K2Si4O9 (space group P-1) / Boltzmann equation in r2SCAN / proportion of κ$_{L}$ due to wave-like phonon tunnelling at room temperature (Boltzmann equation, r2SCAN) 35.00 % / ratio of maximum to minimum directional lattice thermal conductivity at room temperature from the Boltzmann transport equation with the r2SCAN functional 3.03 / minimum over directions of the r2SCAN lattice thermal conductivity (LTC) at room temperature 0.71 W/m-K / average frequency-normalised phonon linewidth at room temperature (Boltzmann transport, r2SCAN) 5.70 % / average κ$_{L}$ at room temperature (BTE, r2SCAN) 1.42 W/m-K
InVO2(SeO3)2 (space group Pm) / r2SCAN+rVV10 / average volume per atom 14 Å³/atom; vs measured: volume = 13.89 Å³/atom (200 K, diffraction)
Cu3 Ni4 Si1 (space group I4/mmm, no. 139) / DFT-r2SCAN / E$_{f}$ -0.2 eV/atom
chalcopyrite AgInTe$_{2}$ / DFT-r2SCAN / r2SCAN phonon thermal conductivity in the a direction at room temperature from Boltzmann transport theory 1.80 W/m-K / κ$_{ph}$(300 K) parallel to b from the Peierls–Boltzmann equation at the r²SCAN level 1.80 W/m-K / lattice thermal conductivity along the c axis at room temperature (BTE, r2SCAN) 2.00 W/m-K / phonon mean free path at 50% cumulative lattice thermal conductivity at room temperature (BTE, r2SCAN) 134.8 nm / average LTC at room temperature excluding isotope scattering, from r2SCAN Boltzmann transport calculations 1.87 W/m-K / four-phonon contribution to the total scattering rate of heat-carrying phonons at room temperature (BTE, r2SCAN) 30.5 %; vs measured: thermal conductivity = 0.015 W/(cm K) (chalcopyrite)
V1 Zn2 (space group Cmmm, no. 65) / r2SCAN+rVV10 / density 7.30 g/cm3 / energy above the convex hull of competing phases -17 meV/atom / cohesive energy 2.88 eV/atom / DOS(E$_{F}$) 0.30 per eV per atom
Zr3GeO8 (space group I-42m), temperature: 300 / Boltzmann equation in PBEsol / PBEsol-BTE ⟨κ$_{lat}$⟩ at room temperature 4.33 W/m-K / lowest directional κ$_{L}$ at room temperature from the PBEsol phonon Boltzmann transport equation 3.72 W/m-K / ratio of κ$_{ph}$ in the most conductive direction to that in the least conductive (300 K, Boltzmann equation, PBEsol) 1.25 / mean frequency-normalised phonon broadening at room temperature from Boltzmann transport with the PBEsol functional 2.43 % / interband tunnelling share of κ$_{lat}$ at room temperature (Boltzmann equation, PBEsol functional) 11.32 %
scheelite-type NaNdMo$_{2}$O$_{8}$ / DFT-r2SCAN / modulus of rigidity 37 GPa / Young modulus 95 GPa
Cs2 Se3 Zr1 (space group Cmcm, no. 63) / DFT-HSE06 / theoretical minimum direct band gap 2.21 eV / theoretical fundamental gap including spin–orbit effects 2.18 eV